Computed values

When LuYAl2O6 (space group Imm2) is calculated with r2SCAN+D3(BJ), the energy of formation is -3.6 eV per atom. We ran TPSS on IrCo3Si4 (space group R3) (remark: doubtful: it includes the strain energy of another functional's geometry) and found that its energy of formation is -0.6 eV per atom. We ran r²SCAN on an isolated sheet of WSe2 (tungsten(IV) selenide) and found that its ionization potential is 5.3 eV. We ran r²SCAN on SrAl2TiO6 (space group I-42m) and found that its volume is 10 Å³ per atom. We ran PBE+D3(BJ) on HfSnS2Te2 (space group P3m1) (-0.5% biaxial strain in the (0001) plane) and found that its lattice constant a is 3.774 Å, its lattice constant c is 12.73 Å, its density is 6.523 g/cm³, its mean distance to the nearest neighbour is 2.687 Å, its shortest distance from Hf to its first shell of neighbours is 2.536 Å and its longest distance from Hf to its first shell of neighbours is 2.536 Å. We ran GGA-PBE on AuPdSnBi (space group P3m1) (on the lattice of AuCuSnBi) (remark: doubtful) and found that its mean Fermi velocity is 7.895 10⁵ m/s. When In2GaP3 (space group P3m1) (+0.75% uniaxial strain along [0001]) is calculated with LDA, the hole mass (harmonic mean over directions) is 0.132 m_e. When IrNiCu2 (space group P4mm) is calculated with SevenNet-l3i5 (machine-learned potential), the energy of formation is 0.1 eV per atom. We ran GGA-PBEsol on wurtzite zinc monosulfide (space group P63mc) (remark: without LO-TO splitting) and found that its top optical phonon is 339 cm⁻¹. In experiments on ZnS (F-43m), the highest zone-centre phonon is 277.5 cm⁻¹ (16 K, Raman scattering). We ran LDA on YNiC2 (space group Amm2) (-3% biaxial strain in the (001) plane, other dimensions held) and found that its calculated band gap is 0.0 eV. We ran rigid-ion Morse (force field) on Ba2SrTi3O9 (space group P4mm) (+1.2% biaxial strain in the (001) plane) (remark: doubtful) and found that its volume is 13 Å³ per atom. We ran PET-MAD-S 1.6 (machine-learned potential) on AlBN2 (space group R3m) (-0.5% biaxial strain in the (0001) plane) (remark: without LO-TO splitting) and found that its top optical phonon is 1050 cm⁻¹. When 1T-nickel ditelluride (space group P-3m1) (+2% biaxial strain in the (0001) plane) is calculated with LDA, the density of states within about 0.2 eV of the Fermi level is 0.525 states/eV per atom, the mean Fermi velocity is 6.028 10⁵ m/s, the energy relative to the unstrained cell is 7.910 meV/atom and the mean in-plane stress, positive in tension is 2.804 GPa. When SrMg2 (space group I4/mmm) is calculated with GGA-PBE, the energy of formation is 0.0 eV per atom. Experiment gives SrMg2 (Laves phase, P63/mmc) a formation enthalpy of -21.3 kJ/mol. We ran GGA-PBEsol on ordered MgS0.5Se0.5 (space group P4/mmm) (-1.5% uniaxial strain along [110]) and found that its lattice constant a is 3.740 Å, its lattice constant c is 5.332 Å, its density is 3.554 g/cm³, its mean distance to the nearest neighbour is 2.620 Å, its shortest distance from Se to its first shell of neighbours is 2.620 Å and its longest distance from Se to its first shell of neighbours is 2.669 Å. When FeB-type titanium monoboride (+2% biaxial strain in the (100) plane) is calculated with GGA-PBE, the volume is 11 Å³ per atom. Experimentally, unstrained TiB (Pnma) has a volume of 10.67 Å³/atom (diffraction). When ThAl2 (space group P6/mmm) (+2.4% uniaxial strain along [0001]) is calculated with r²SCAN, the mean transverse strain is -0.589 %. When ordered Ga0.125Al0.875P (space group Pm) (-1% uniaxial strain along [010]) is calculated with LDA, the hole mass (harmonic mean over directions) is 0.406 m_e. We ran LDA on BiSbS3 (space group R3m) and found that its energy of formation is 0.1 eV per atom. When Ge2Bi2Se2Te3 (space group Cm) is calculated with r²SCAN (remark: doubtful: the gap is so narrow that the bands may be inverted), the mean electron mass is 0.13 electron masses. We ran LDA on WC-type molybdenum monocarbide (+1% uniaxial strain along [0001]) and found that its calculated band gap is 0.0 eV. When unstrained MoC (NaCl type, Fm-3m) is measured, the band gap is 0 eV (a metal, no gap). When Sc5AlN6 (space group P31m) (on the lattice of AlGa5N6) is calculated with r²SCAN, the calculated smallest direct gap is 3.495 eV. We ran MACE-MPA-0 (machine-learned potential) on WTiC (space group Pna21) (-0.75% biaxial strain in the (001) plane) and found that its volume is 13 Å³ per atom. We ran GGA-PBEsol on ordered Mg0.5Cd0.5Sn0.5Ge0.5O3 (space group R3) (+2% uniaxial strain along [1-100], other dimensions held) and found that its hole mass (harmonic mean over directions) is 2.028 m_e, its energy relative to the unstrained cell is 4.207 meV/atom and its uniaxial stress, positive in tension is 6.029 GPa. When ordered LiZnP0.5As0.5 (space group R3m) is calculated with AM05, the volume is 16 Å³ per atom. When ordered CdS0.5Te0.5 (space group Cm) (+1% biaxial strain in the (010) plane) is calculated with r²SCAN, the lattice constant a is 29.10 Å, the lattice constant b is 4.360 Å, the lattice constant c is 7.679 Å, the density is 5.261 g/cm³, the mean distance to the nearest neighbour is 2.631 Å and the shortest distance from Cd to its first shell of neighbours is 2.543 Å. When NbTiMoN3 (space group Amm2) (+1.6% biaxial strain in the (001) plane) is calculated with GGA-PBEsol, the density of states within about 0.2 eV of the Fermi level is 0.112 states/eV per atom, the energy relative to the unstrained cell is 11.68 meV/atom and the mean in-plane stress, positive in tension is 11.91 GPa. We ran LDA (VWN) on AgCuCoIn (space group F-43m) (at 10 GPa) and found that its density of states within about 0.2 eV of the Fermi level is 0.619 states/eV per atom, its mean Fermi velocity is 4.695 10⁵ m/s, its spin polarisation near the Fermi level is -6.92 % and its largest spin moment on one atom is 0.350 μB. We ran RPBE on MgGeSi2P4 (space group I-4) and found that its density of states within about 0.2 eV of the Fermi level is 0.202 states/eV per atom. We ran GGA-PBE on ordered Hf0.75Zr0.25O2 (space group Amm2) (-0.75% biaxial strain in the (001) plane) and found that its lattice constant a is 3.571 Å, its lattice constant b is 7.139 Å, its lattice constant c is 10.52 Å, its density is 9.348 g/cm³, its mean distance to the nearest neighbour is 2.059 Å and its shortest distance from O to its first shell of neighbours is 2.054 Å. When ordered Ta1.5Nb0.5O5 (space group Amm2) (at 4.5 GPa) is calculated with GGA-PBEsol, the calculated band gap is 3.0 eV. We ran PET-MAD-S 1.6+D3(BJ) (machine-learned potential) on HfSeS (space group P-3m1) and found that its volume is 24 Å³ per atom.